Task: estimate the rVV10 result for 1T-TiTe$_{2}$ (space group P$\bar{3}$m1).
Answer: V/N 28.1 Å^3/atom
In the lab, TiTe2 (P-3m1) shows a volume of 26.76 Å³/atom (diffraction).

Task: estimate the r²SCAN result for AuK$_{3}$S$_{2}$ (space group R32).
Answer: electron effective mass 0.55 m₀

Task: estimate the PBEsol result for CrTa4NbB6 (space group P2/m) (on the lattice of CrTa4NbC6).
Answer: elastic Debye temperature θ$_{D}$ 608.9 K

Q: What does optB86b-vdW give for pyrite-type SiN$_{2}$?
A: The electron effective mass is 0.67 m₀.